DFT results

A sheet of Pt3NiO8 was studied in AM05, where its ionization potential equals 7.2 eV.
Within optPBE-vdW, a (100) slab of Na2CrO4 (disodium chromate) (space group I-42m) (11.0 Å thin film) is found to have an ionization potential of 6.8 eV.
cubic lithium sulphide(110) surface (16.0 Å thin film) was studied in HSE06@PBE, where its ionization potential equals 6.1 eV.
A (100) film of HgTlCl (about 9 Å thick (on the ordered crystal's own axes), with F for the outermost Cl) was studied in GGA-PBEsol, where its ionization potential equals 4.8 eV.
La2 Mg1 O4(110) surface (space group Cmce) (7.5 Å thin film) was studied in r²SCAN, where its ionization potential equals 4.7 eV.
Within r²SCAN, Au1 O2 Rh1(10-10) surface (space group P63/mmc) (10.6 Å thin film) is found to have an ionization potential of 5.0 eV.
Within HSE, Mg2 Nb2 O7(010) surface (space group C2/m) (4.4 Å thin film) is found to have an ionization potential of 7.6 eV.
A (001) slab of NiWO4 (nickel(II) tungstate) (space group P21/c) (10.0 Å thin film) was studied in PBEsol+U, where its ionization potential equals 6.8 eV.
The (010) surface of SrBiO2Br (space group P21/m) (4.2 Å film) was studied in PBEsol+D3(BJ), where its ionization potential equals 6.1 eV.
Within HSE06+D3, a sheet of Bi2In3SbTe9 (space group Cm) (2 layers) (remark: doubtful) is found to have an ionization potential of 5.5 eV.
Within mBEEF, ordered Ga0.75Al0.25P0.75Sb0.25(11-20) surface (space group R3m) (4.0 Å thin film) is found to have an ionization potential of 5.9 eV.
Within r²SCAN, the (100) surface of GaAlSb2 (space group Pmn21) (13.0 Å film) is found to have an ionization potential of 5.0 eV.
In experiments on Sb2Se3 (orthorhombic, Pbnm setting, Pnma), the ionisation energy is 5.13 eV ((100) face, XPS valence band edge and secondary electron cut-off). Within LDA, a (010) slab of Sb2Se3 (antimony(III) selenide) (space group P21/m) (8.0 Å thin film) is found to have an ionization potential of 5.3 eV.
A sheet of VTe2 (space group R3m) (4 layers) was studied in r2SCAN+rVV10 (remark: doubtful), where its ionization potential equals 5.1 eV.
Within r²SCAN, ordered Ba0.5Sr0.5O(11-20) surface (space group P-6m2) (7.3 Å thin film) is found to have an ionization potential of 2.0 eV.
The (101) surface of Hf4CoP (space group P4/mcc) (6.1 Å film) was studied in GGA-PBEsol, where its ionization potential equals 3.7 eV.